Sc3AsSe2 in C2/m; BEEF-vdW; calculated bandgap: 0.00 eV
Rb2AgPS4 in P-1; PBEsol; calculated bandgap: 2.19 eV; vs lab value: band gap = 2.6 eV (298 K, diffuse reflectance)
Hf4InC2Sb, (11-20)-oriented film, about 8 Å thick (on the ordered crystal's own axes); HSE06; calculated bandgap: 0.00 eV
(100) Rh5Ge2Si surface in Pbam, 8.1 Å film; HISS; calculated bandgap: 0.00 eV
MnCo in Pmma, (100) surface, 5.8 Å film; LDA (remark: doubtful); calculated bandgap: 0.00 eV
VRh3 in Pm-3m; HSE06; calculated bandgap: 0.00 eV
Ge2SeO3 in P21; GW (G₀W₀@r²SCAN); calculated bandgap: 4.69 eV
DyCuAl in P-62m; r²SCAN; calculated bandgap: 0.00 eV
(111) Mg2RuH6 surface in Fm-3m, 15.2 Å film; BLYP; calculated bandgap: 3.18 eV
Ta3Nb3Mo2 in R-3m; HSE06; calculated bandgap: 0.00 eV
BaGaAl in P4/nmm, (100) surface, 4.4 Å film; N12-SX; calculated bandgap: 0.39 eV
(100) TaRuCo2 surface in I4/mmm, 9.2 Å film; HSE06; calculated bandgap: 0.00 eV
LaCo in P21/m; HSEsol; calculated bandgap: 0.00 eV
LiMnCl3 in R-3; HSE06; calculated bandgap: 5.02 eV
SrSn2Se3 in Pmc21; MS1; calculated bandgap: 0.39 eV
TiTaC2 in P-3m1, (10-10) surface, 8.9 Å film; PBEsol; calculated bandgap: 0.00 eV
Ni2Fe2Co3 in Cm; HSE06; calculated bandgap: 0.00 eV
Sr5Nb4O15 in P-3m1; HSE06; calculated bandgap: 4.18 eV; vs lab value: Sr5Nb4O15 (P-3c1): band gap = 4.04 eV (powder, diffuse reflectance onset)
TmFe4Si2 in P42/mnm; HSE06; calculated bandgap: 0.00 eV
(11-20) CaPdCuZn surface in R3m, 8.5 Å film; PBEsol; calculated bandgap: 0.00 eV
Ba2Au3 in R-3m; HSE06; calculated bandgap: 0.00 eV
BaPtGa3 in I4mm, (100) surface, 11.2 Å film; r²SCAN+D3(BJ)+SOC; calculated bandgap: 0.00 eV
LaIrAl2 in Cmcm; OFR2; calculated bandgap: 0.00 eV
Ti2Sn, (10-10)-oriented film, about 8 Å thick; LDA (VWN); calculated bandgap: 0.00 eV